Simulation summary

| formula | space group | theory | volume per atom [Å³/atom] | observed |
|---|---|---|---|---|
| Zr2Ti3C4N | Immm | r2SCAN | 11.2 | - |
| Pd5CuGa6 | Cmmm | PBEsol | 14.2 | - |
| NaBeZn3P3 | No. 8 | PBEsol | 17.2 | - |
| CrSeI | P21/m | rVV10 | 27.2 | - |
| Hf2Cu2Ga | No. 127 | r2SCAN | 16.4 | - |
| HfZrSe10 | Amm2 | SevenNet-l3i5+D3(BJ) (machine-learned potential) | 25.5 | - |
| Sr4Zn4BiAs3F4 | I4mm | r2SCAN | 20.1 | - |
| RuRhCo2Ni | No. 8 | PBEsol | 11.6 | - |
| CsRb2ScF6 | No. 225 | LDA | 20.3 | - |
| CuAl4 | No. 139 | LDA | 14.4 | - |
| Hf4RuCo | No. 123 | r2SCAN | 18.1 | - |
| ScInAlN3 | No. 15 | PBEsol | 10.8 | - |
| Sr3CaZr4N8 | No. 12 | r2SCAN | 14.3 | - |
| SrCoNiP2 | No. 119 | PBEsol | 16.1 | - |
| ScOI | No. 12 | HSE06+D3 | 22.7 | - |
| Y4Ni2AlGa | No. 123 | r2SCAN | 21.2 | - |
| Mg3Y3Au2Cu | No. 189 | PBEsol | 21.6 | - |
| Y3IrCuNiAl3 | No. 174 | PBEsol | 18.5 | - |
| VHf3NbC5 | No. 44 | PET-MAD-S 1.6 (machine-learned potential) | 11.5 | - |
| Co2PdNi2 | No. 139 | r2SCAN | 11.6 | - |
| Sn5BiSb4 | No. 139 | r2SCAN+D3(BJ) | 28.8 | - |
| Pt2B | No. 70 | PBEsol | 12.9 | - |
| Ti2MoGa2 | No. 127 | PBEsol | 15.3 | - |
| Cs2HgSnTe4 | No. 121 | PET-OMat-S (machine-learned potential) | 42.3 | - |
| Si | No. 12 | r2SCAN+rVV10 | 21.4 | Si (Fd-3m): volume 20.02 Å³/atom (diffraction) |
| Pb3SeTe2 | Immm | r2SCAN | 33.1 | - |
| Ga2Sn2Bi | No. 139 | PET-OMat-S (machine-learned potential) | 25.9 | - |
| LaRuCoB2 | I-4m2 | MACE-MPA-0 (machine-learned potential) | 14.5 | - |
| Mg2YSc3Pd6 | No. 107 | PBEsol | 17.4 | - |
| Al5Ga3P4As4 | Cm | PET-OMAD-S (machine-learned potential) | 22.0 | - |
| Ta3NbAs2P2 | No. 8 | r2SCAN | 16.6 | - |
| Ti2V2Si2C | No. 8 | MACE-MPA-0 (machine-learned potential) | 13.1 | - |